First-principles data

rock-salt HfC [Fm-3m], -0.5% biaxial strain in the (001) plane
functional: GGA-PBEsol
volumetric mass density: 13.06 g/cc
average nearest-neighbor distance: 2.291 Å
shortest Hf–X distance (X in the first shell): 2.291 Å
longest Hf bond length in the first coordination shell: 2.307 Å
out-of-plane strain normal to (001): 0.198 %
expt.: unstrained HfC (cubic, Fm-3m): density = 12.7 g/cm³

NaLiFe₂Bi₂ [P4mm]
functional: GGA-PBEsol
volumetric mass density: 7.237 g/cc
average nearest-neighbor distance: 2.775 Å
a: 3.813 Å
c-axis lattice parameter: 8.830 Å
average of the 4 shortest interatomic distances from the Bi site: 2.700 Å

MnNiB2P2 [Pm]
functional: GGA-PBEsol
volumetric mass density: 5.160 g/cc
average nearest-neighbor distance: 2.007 Å
a: 4.489 Å
lattice constant b: 3.007 Å
c-axis lattice parameter: 4.971 Å
β (conventional cell): 109.0 °

Co₃RuSi₈ [Pmmm]
functional: GGA-PBEsol
volumetric mass density: 5.322 g/cc
average nearest-neighbor distance: 2.313 Å
a: 3.773 Å
lattice constant b: 5.523 Å
c-axis lattice parameter: 7.526 Å
average of the 8 shortest interatomic distances from the Ru site: 2.423 Å

Cu2OSe [P-6m2]
functional: GGA-PBE
volumetric mass density: 6.965 g/cc
average nearest-neighbor distance: 2.304 Å
a: 3.219 Å
c-axis lattice parameter: 5.899 Å
average of the 6 shortest interatomic distances from the O site: 2.228 Å

CsCl-type VMn, ε_biax = -1% in the (001) plane
functional: GGA-PBEsol
volumetric mass density: 7.815 g/cc
average nearest-neighbor distance: 2.445 Å
shortest V–X distance (X in the first shell): 2.445 Å
longest V bond length in the first coordination shell: 2.445 Å
out-of-plane strain normal to (001): 0.507 %

CoAgInSb [Pmn2₁]
functional: GGA-PBE
volumetric mass density: 8.222 g/cc
average nearest-neighbor distance: 2.632 Å
a: 3.148 Å
lattice constant b: 7.322 Å
c-axis lattice parameter: 7.069 Å
average of the 6 shortest interatomic distances from the In site: 2.848 Å

Ta₃NbN₄ [C2/c]
functional: r²SCAN
volumetric mass density: 13.48 g/cc
average nearest-neighbor distance: 2.204 Å
a: 5.916 Å
lattice constant b: 10.24 Å
c-axis lattice parameter: 6.355 Å
β (conventional cell): 117.7 °

TaAl [C2/m]
functional: GGA-PBEsol
volumetric mass density: 10.40 g/cc
average nearest-neighbor distance: 2.789 Å
a: 10.69 Å
lattice constant b: 2.811 Å
c-axis lattice parameter: 5.000 Å
β (conventional cell): 117.9 °

spinel CdAl₂S₄
functional: GGA-PBE
volumetric mass density: 3.511 g/cc
average nearest-neighbor distance: 2.458 Å
a: 10.37 Å
average of the 4 shortest interatomic distances from the Cd site: 2.509 Å
expt.: density = 3.65 g/cm³ (spinel, metastable high-pressure phase, X-ray density), a = 10.24 Å (powder, experimental value quoted from ICSD 43025)

Mo6AlIn [Pm-3]
functional: GGA-PBE
volumetric mass density: 9.265 g/cc
average nearest-neighbor distance: 2.553 Å
a: 5.047 Å
average of the 14 shortest interatomic distances from the Mo site: 2.933 Å

BaB₆ [Pm3̄m], ε_biax = -1.2% in the (110) plane
functional: GGA-PBEsol
volumetric mass density: 4.483 g/cc
average nearest-neighbor distance: 1.915 Å
shortest B–X distance (X in the first shell): 1.707 Å
longest B bond length in the first coordination shell: 1.774 Å
out-of-plane strain normal to (110): 0.503 %
expt.: unstrained BaB6 (Pm-3m): density = 4.25 g/cm³ (X-ray density)

LiBiSCl₂ [Cmcm]
functional: r2SCAN+D3(BJ)
volumetric mass density: 4.911 g/cc
average nearest-neighbor distance: 2.537 Å
a: 3.872 Å
lattice constant b: 12.26 Å
c-axis lattice parameter: 9.084 Å
average of the 2 shortest interatomic distances from the Li site: 2.406 Å

InGe₂SbTe₅ [P3m1]
functional: rVV10
volumetric mass density: 6.065 g/cc
average nearest-neighbor distance: 3.011 Å
a: 4.344 Å
c-axis lattice parameter: 17.09 Å
average of the 6 shortest interatomic distances from the In site: 3.072 Å
expt.: InGe2SbTe5 (trigonal, P-3m1): density = 6.4356 g/cm³ (X-ray density from lattice parameters)

LiZnP [F4̄3m], +2.25% uniaxial deformation along [110]
functional: GGA-PBEsol
volumetric mass density: 3.702 g/cc
average nearest-neighbor distance: 2.453 Å
shortest Zn–X distance (X in the first shell): 2.449 Å
longest Zn bond length in the first coordination shell: 2.489 Å
average Poisson strain: -0.388 %

BaCaTi₂O₆ [P4mm]
functional: GGA-PBE
volumetric mass density: 4.699 g/cc
average nearest-neighbor distance: 2.027 Å
a: 5.545 Å
average of the 12 shortest interatomic distances from the Ca site: 2.841 Å

GaAsP2S6 [P21]
functional: rev-vdW-DF2
volumetric mass density: 2.988 g/cc
average nearest-neighbor distance: 2.142 Å
a: 6.305 Å
lattice constant b: 7.314 Å
c-axis lattice parameter: 9.621 Å
β (conventional cell): 91.62 °

SnGe2O6 [C222]
functional: GGA-PBEsol
volumetric mass density: 3.628 g/cc
average nearest-neighbor distance: 1.759 Å
a: 5.492 Å
lattice constant b: 9.794 Å
c-axis lattice parameter: 6.126 Å
average of the 4 shortest interatomic distances from the Ge site: 1.737 Å

SnHg₃Se₂Te₂ [C2/m]
functional: GGA-PBEsol
volumetric mass density: 9.130 g/cc
average nearest-neighbor distance: 2.834 Å
a: 13.87 Å
lattice constant b: 4.202 Å
c-axis lattice parameter: 7.197 Å
β (conventional cell): 100.6 °

MgSnAs₂ [Ima2]
functional: GGA-PBE
volumetric mass density: 5.280 g/cc
average nearest-neighbor distance: 2.763 Å
a: 6.005 Å
lattice constant b: 7.812 Å
c-axis lattice parameter: 7.853 Å
mean first-shell distance ⟨R⟩ for the As site: 3.029 Å

NbW₂ [P3̄m1]
functional: GGA-PBEsol
volumetric mass density: 15.76 g/cc
average nearest-neighbor distance: 2.756 Å
a: 4.509 Å
c-axis lattice parameter: 2.757 Å
average of the 8 shortest interatomic distances from the Nb site: 2.762 Å

TaC [P3m1]
functional: GGA-PBE
volumetric mass density: 11.37 g/cc
average nearest-neighbor distance: 2.086 Å
a: 3.458 Å
c-axis lattice parameter: 13.60 Å
average of the 4 shortest interatomic distances from the Ta site: 2.093 Å
expt.: TaC (Fm-3m): density = 14.48 g/cm³ (theoretical (fully dense))

WSe₃ [P4̄2₁m]
functional: GGA-PBE
volumetric mass density: 4.016 g/cc
average nearest-neighbor distance: 2.311 Å
a: 13.23 Å
c-axis lattice parameter: 3.977 Å
mean first-shell distance ⟨R⟩ for the Se site: 2.861 Å

A15 Ti3Hg [Pm-3n]
functional: r²SCAN
volumetric mass density: 8.231 g/cc
average nearest-neighbor distance: 2.666 Å
a: 5.179 Å
average of the 12 shortest interatomic distances from the Hg site: 2.895 Å
expt.: a = 5.188 Å (Cr3Si type)

GeSi₄C₅ [I4̄]
functional: GGA-PBEsol
volumetric mass density: 3.823 g/cc
average nearest-neighbor distance: 1.895 Å
a: 6.955 Å
c-axis lattice parameter: 4.400 Å
average of the 4 shortest interatomic distances from the Ge site: 1.972 Å

PTaO4 [Cmmm]
functional: GGA-PBE
volumetric mass density: 6.684 g/cc
average nearest-neighbor distance: 2.007 Å
a: 6.606 Å
lattice constant b: 6.790 Å
c-axis lattice parameter: 3.056 Å
average of the 6 shortest interatomic distances from the P site: 2.030 Å

cubic V₄GaS₈, +1.2% uniaxial deformation along [001]
functional: GGA-PBE
volumetric mass density: 3.804 g/cc
average nearest-neighbor distance: 2.305 Å
shortest S–X distance (X in the first shell): 2.304 Å
longest S bond length in the first coordination shell: 2.559 Å
average Poisson strain: -0.327 %

TaVS5 [C2/m]
functional: GGA-PBEsol
volumetric mass density: 3.021 g/cc
average nearest-neighbor distance: 2.239 Å
a: 12.65 Å
lattice constant b: 6.212 Å
c-axis lattice parameter: 12.60 Å
β (conventional cell): 119.5 °

ScBiAl₂O₆ [R3]
functional: GGA-PBE
volumetric mass density: 6.251 g/cc
average nearest-neighbor distance: 1.972 Å
a: 5.273 Å
c-axis lattice parameter: 13.37 Å
mean first-shell distance ⟨R⟩ for the Al site: 1.927 Å

Re2S3Se [P3m1]
functional: rVV10
volumetric mass density: 7.999 g/cc
average nearest-neighbor distance: 2.445 Å
a: 3.253 Å
c-axis lattice parameter: 12.40 Å
average of the 6 shortest interatomic distances from the Re site: 2.465 Å

Li₂SnWO₆ [R3]
functional: GGA-PBE
volumetric mass density: 6.391 g/cc
average nearest-neighbor distance: 1.954 Å
a: 5.184 Å
c-axis lattice parameter: 13.81 Å
average of the 3 shortest interatomic distances from the Sn site: 2.044 Å

Mo₂Ti₂Si₃Ge [Pm]
functional: GGA-PBEsol
volumetric mass density: 6.227 g/cc
average nearest-neighbor distance: 2.564 Å
a: 5.108 Å
lattice constant b: 2.951 Å
c-axis lattice parameter: 7.863 Å
β (conventional cell): 90.00 °